When ScTaAl₄ (F4̄3m, No. 216) is calculated with HSE (remark: doubtful: it includes the strain energy of another functional's geometry), the formation energy is -0.41 eV per atom.
When SrPtGe3 (I4mm) is calculated with PET-OMat-S (machine-learned potential), the formation energy is -0.63 eV per atom.
When NbSn2 (I4/mcm) is calculated with PET-MAD-S 1.6 (machine-learned potential), the formation energy is -0.06 eV per atom.
We ran AM05 on Ca₂RhPdGa (Imm2, No. 44) (remark: doubtful: it includes the strain energy of another functional's geometry) and found that its formation energy is -0.63 eV per atom.
We ran rev-vdW-DF2 on AuTeH (P-1) and found that its formation energy is 0.01 eV per atom.
When Ta₃W₂Co (P4/mmm, No. 123) is calculated with HSE, the formation energy is 0.02 eV per atom.
When La2ZnNiSb2 (P-6m2) is calculated with HSE (remark: doubtful: it includes the strain energy of another functional's geometry), the formation energy is -0.94 eV per atom.
We ran GGA-PBEsol on NaMgAs (F4̄3m, No. 216) and found that its formation energy is -0.53 eV per atom.
When WMnFeAl (F-43m) is calculated with r2SCAN+rVV10, the formation energy is -0.11 eV per atom.
When YScInN₃ (Imm2, No. 44) is calculated with r2SCAN+rVV10, the formation energy is -1.43 eV per atom.
When MnFeGa2 (Fm-3m) is calculated with r²SCAN, the formation energy is -0.04 eV per atom.
When Sc₂WN₄ (Fddd, No. 70) is calculated with MACE-MPA-0+D3(BJ) (machine-learned potential), the formation energy is -1.23 eV per atom.
When Ge₄S₃Se (I4/mmm, No. 139) is calculated with GGA-PBEsol, the formation energy is -0.28 eV per atom.
When VAu₃ (Pm3̄m, No. 221) is calculated with SevenNet-l3i5 (machine-learned potential), the formation energy is 0.14 eV per atom.
When LiAg₂NbSe₃S (Cm, No. 8) is calculated with HSE, the formation energy is -0.78 eV per atom.
We ran HSE on Mg₂GeO₄ (magnesium orthogermanate) (Fddd, No. 70) (remark: doubtful: it includes the strain energy of another functional's geometry) and found that its formation energy is -2.35 eV per atom.
We ran SevenNet-0 (machine-learned potential) on Sr₄RuN₄ (C2/c, No. 15) and found that its formation energy is -0.49 eV per atom.
When SrLa₂Ga₃ (P4/mmm, No. 123) is calculated with GGA-PBEsol, the formation energy is -0.48 eV per atom.
When ReWCr₁₀ (C2/m, No. 12) is calculated with GGA-PBEsol (remark: doubtful: it relaxed to a cell whose proportions differ from the given one's by over 8%), the formation energy is 0.04 eV per atom.
We ran HSE on Na₂YBiTe₂Se₂ (P2/m, No. 10) and found that its formation energy is -1.21 eV per atom.
We ran rev-vdW-DF2 on gamma-gallium monoselenide and found that its formation energy is -0.56 eV per atom. Experiment gives GaSe (P-6m2) a formation enthalpy of -159 kJ/mol, or -0.824 eV/atom (298 K).
When Ag₂Ga₂STe₃ (C2, No. 5) is calculated with r²SCAN, the formation energy is -0.40 eV per atom.
When Ti₂Ta₂N₃ (I4/mmm, No. 139) is calculated with vdW-DF-cx (remark: doubtful: it includes the strain energy of another functional's geometry), the formation energy is -1.69 eV per atom.
When Ta₂Ni₄Al₃Ge₃ (I4/mmm, No. 139) is calculated with SCAN+rVV10, the formation energy is -0.38 eV per atom.